Simulation summary

- Pt2RhCo4Ni (space group P4/mmm): vdW-DF-C09 net spin moment 1.13 μB per atom
- Li3Hg2In3Se8 (space group P-4): PET-OMat-S (machine-learned potential) Hill-averaged shear modulus GH 13.99 GPa, Hill-averaged Young's modulus 36.71 GPa, C11 42.96 GPa, C12 25.29 GPa, C13 27.71 GPa, C33 45.90 GPa
- Nb4Mn2Ir4NiPtAl4 (space group I-42m): r2SCAN density 11.54 g/cc, average nearest-neighbor distance 2.639 angstrom, a-axis length 5.813 angstrom, unit-cell edge length c 13.73 angstrom, mean bond length between the Nb site and its 14 nearest neighbours 2.852 angstrom
- CuInSTe (space group R3m): PBEsol C33 96.39 GPa, C44 17.59 GPa, polycrystalline Poisson's ratio ν (Hill average) 0.382, polycrystalline longitudinal sound velocity 3.798 km s⁻¹, polycrystalline shear wave velocity 1.661 km s⁻¹, Debye temperature from elastic constants 190.0 K
- TiNiCu4Al2 (space group Pmmm), biaxial ε∥ = -2%, (010) plane: EAM (force field) atomic volume 13.7 A^3/atom
- Hg6ZnCd5Se4Te8 (space group Fmm2), shear strain of +2.4% between the [100] and [010] directions: PBEsol computed VBM–CBM gap 0.00 eV
- PdTaF6 (space group C2/m): r2SCAN+rVV10 formation energy -2.71 eV/atom
- Ta2Au (space group C2/m): r2SCAN bulk modulus B0 196 GPa
- Cu4CdSi2S7 (space group C2): PBEsol formation energy -0.53 eV/atom
- Hf5SSe9 (space group P3m1): HSE06+D3(BJ) computed VBM–CBM gap 1.14 eV
- Rb4IrO4 (space group C2/m): TPSS net spin moment 0.11 μB per atom
- C5H5BrClN (space group Pca2_1), pressurized to 2 GPa: r2SCAN+D3(BJ) atomic volume 11.1 A^3/atom; vs lab value: C5H5BrClN (Pca21) at ambient pressure: volume = 12.89 Å³/atom (297 K, diffraction)